## CsCl-type cesium bromide (Pm-3m, cubic), geometry from r2SCAN plus rVV10 nonlocal correlation
TASK results
calculated band gap: 7.04 eV
measured: band gap 7.3 eV

## CaZn2 (Imma, orthorhombic)
PBEsol, at 300 K with vibrations, on the crystal relaxed again in that results
volume: 20.5 Å³/atom

## Lu5Ge3 (P6_3/mcm, hexagonal)
BEEF-vdW results
volume: 23.3 Å³/atom

## indium monotelluride-II
hybrid DFT (HSE06) results
remark: without LO-TO splitting
highest zone-center phonon: 79 cm-1

## wurtzite-derived Zn2PN3
r2SCANh results
volume: 10.4 Å³/atom

## LaAu2Ge2 (I4/mmm, tetragonal)
HSE06, corrected for spin-orbit coupling results
formation energy: -0.67 eV/atom

## Eu3S4 (europium(II,III) sulfide) (I-43d, cubic)
HSE06+D3 results
volume: 21.3 Å³/atom
measured: volume 22.14 Å³/atom (diffraction)

## K3B6O10Br (R3m, rhombohedral)
DFT-PBE results
lattice constant a: 10.201 Å
lattice constant c: 9.063 Å
measured: a = 10.125, c = 8.869 Å (296 K, diffraction)

## antifluorite lithium selenide
DFT-PBEsol results
volume: 17.5 Å³/atom
measured: volume 18.05 Å³/atom (diffraction)

## Pd2HfGa (Fm-3m, cubic)
DFT (r2SCAN) results
cohesive energy: 5.09 eV per atom

## CsCdAuS2 (Cmme, orthorhombic)
r2SCANh results
formation energy: -0.91 eV/atom

## rock-salt lead telluride
rVV10 results
formation energy: -0.40 eV/atom
measured: formation enthalpy -70.6 kJ/mol (at 298 K)

## Na2CdGe2Se6 (Cc, monoclinic)
AM05 results
lattice constant a: 7.754 Å
lattice constant b: 13.310 Å
lattice constant c: 12.225 Å
cell angle β: 99.52 degrees

## chalcopyrite cadmium germanium arsenide
vdW-DF-cx results
bulk modulus: 59 GPa
measured: bulk modulus 69.7 GPa

## dolomite (calcium magnesium carbonate)
r2SCAN+D3 results
electronic permittivity: 2.67

## NiSO4 (Cmcm)
r2SCAN+D3 results
calculated band gap: 2.72 eV